| crystal | space group | functional | volume [Å³ per atom] | experiment |
|---|---|---|---|---|
| tetragonal Ti$_2$VAg | P4$_2$/mmc | HSE06 | 16 | - |
| HgO | R3m | HSE06 | 18 | HgO (Imm2): volume 16.13 Å³/atom (diffraction) |
| HfNi3Zn4 | I4/mmm | HSE06 | 14 | - |
| tetragonal SrCaSi | P4$_2$/mmc | SevenNet-0 (machine-learned potential) | 34 | SrCaSi (Pnma): volume 30.63 Å³/atom (diffraction) |